At the rVV10 level, gamma-copper(I) bromide (space group F-43m, No. 216) shows a computed band-gap energy of 0.2 eV. In the lab, CuBr (F-43m) shows a band gap of 3.08 eV (direct). According to LC-ωPBE, yellow-phase CsSnI3 (space group Pnma) (on the r2SCAN+rVV10 structure) has a computed band-gap energy of 6.9 eV. According to r²SCAN0, B1 strontium sulfide (at the r2SCAN+rVV10 geometry) has a computed band-gap energy of 4.4 eV. Experiment gives it a band gap of 4.1 eV. At the PBE0 level, diopside (CaMgSi2O6) (space group C2/c) shows a computed band-gap energy of 7.7 eV. At the evGW0 level, empressite (AgTe) (at the r2SCAN+rVV10 geometry) shows a computed band-gap energy of 0.8 eV. Experimentally, it has a band gap of 0.73 eV (orthorhombic). According to HSE, Ba$_2$V$_2$Te$_2$O$_{11}$ (space group P2$_1$/m, No. 11) (with r2SCAN cell and atomic positions) has a computed band-gap energy of 4.6 eV. At the G₀W₀@r²SCAN level, rock-salt SrSe (space group Fm-3m) (on the r2SCAN+rVV10 structure) shows a computed band-gap energy of 4.0 eV. Measurements on SrSe (Fm-3m) find a band gap of 3.81 eV (NaCl structure, 2 K, indirect, X-Gamma). According to LAK, antifluorite magnesium stannide has a computed band-gap energy of 0.0 eV. Measurements on it find a band gap of 0.33 eV (0 K, indirect). At the HSE level, Cd$_{12}$Ge$_{17}$B$_8$O$_{58}$ (space group P-4, No. 81) shows a computed band-gap energy of 3.9 eV. Measurements on Cd12Ge17B8O58 (phase not stated) find a band gap of 4.27 eV (powder). According to B3LYP, monoclinic gallium telluride (space group C2/m, No. 12) (remark: it relaxed far from the starting structure) has a computed band-gap energy of 2.4 eV. As measured, it has a band gap of 1.66 eV (monoclinic layered, photoluminescence). According to B3LYP, NaBaP$_3$O$_9$ (space group P2$_1$2$_1$2$_1$, No. 19) has a computed band-gap energy of 7.5 eV. According to revPBE, RbTbSe$_2$ (space group R-3m, No. 166) (remark: 4f levels left out) has a computed band-gap energy of 2.1 eV. At the HSE level, pyrite-type ruthenium disulfide (space group Pa-3, No. 205) (with r2SCAN cell and atomic positions) shows a computed band-gap energy of 1.7 eV. In experiments on it, the band gap is 1.3 eV (pyrite, indirect, approximate, optical absorption). At the GGA-PBEsol level, szomolnokite (FeSO$_4$·H$_2$O) (space group C2/c, No. 15) shows a computed band-gap energy of 0.3 eV. At the GGA-PBEsol level, gold(I) iodide (space group P4$_2$/ncm, No. 138) shows a computed band-gap energy of 1.2 eV. At the AM05 level, chromium(II) orthosilicate (space group Fddd, No. 70) (remark: it relaxed far from the starting structure) shows a computed band-gap energy of 1.4 eV. At the r²SCAN0 level, Cs2HgSn3S8 (space group P212121) shows a computed band-gap energy of 3.8 eV. Experimentally, it has a band gap of 2.72 eV (orthorhombic). At the revPBE+D3 level, LBO (lithium triborate) (space group Pna2$_1$, No. 33) shows a computed band-gap energy of 6.6 eV. As measured, LiB3O5 (Pna21) has a band gap of 7.75 eV (298 K, direct). According to HSE06 with spin-orbit coupling, Cs$_2$Sb (space group Pnma, No. 62) (at the r2SCAN+rVV10 geometry) has a computed band-gap energy of 0.8 eV. According to r²SCAN+rVV10, monoclinic lead chromate has a computed band-gap energy of 2.0 eV. In experiments on it, the band gap is 2.3 eV. According to G₀W₀@r²SCAN, plus r²SCAN's shift by spin-orbit coupling, yellow indium(I) chloride (at the r2SCAN+rVV10 geometry) has a computed band-gap energy of 3.2 eV. At the r²SCANh level, antimony telluroiodide (space group C2/m, No. 12) (at the r2SCAN+rVV10 geometry) shows a computed band-gap energy of 1.3 eV. When SbTeI (phase not stated) is measured, the optical gap is 1.28 eV (in the basal plane, E perpendicular to c). At the G₀W₀@r²SCAN level, KSb$_5$S$_8$ (space group Pc, No. 7) (at the r2SCAN+rVV10 geometry) shows a computed band-gap energy of 2.4 eV. In experiments on it, the optical gap is 1.82 eV (crystalline). At the MS2 level, gillespite (BaFeSi$_4$O$_{10}$) shows a computed band-gap energy of 2.1 eV.